Computed values

Si4GeSn3 in P2 was studied in DFT-LDA (remark: without LO-TO splitting), where its highest optical phonon frequency at Γ equals 428 cm^-1.
Within MACE-MPA-0 (machine-learned potential), scandium tin bismuth oxide (ScSn2BiO6) in P4/mmm (remark: without LO-TO splitting) is found to have a highest optical phonon frequency at Γ of 662 cm^-1.
Experiment gives unstrained S (Fddd) a highest zone-centre phonon of 477 cm⁻¹ (the highest of the modes with A_g symmetry, below 20 K, by vibrational spectroscopy). elemental sulfur in P3221 ((0001)-plane biaxial strain: +1.5%) was studied in PET-OMAD-S+D3(BJ) (machine-learned potential) (remark: without LO-TO splitting), where its highest optical phonon frequency at Γ equals 490 cm^-1.
Within PET-OMat-S (machine-learned potential), Hg5STe4 in R3m (remark: without LO-TO splitting) is found to have a highest optical phonon frequency at Γ of 222 cm^-1.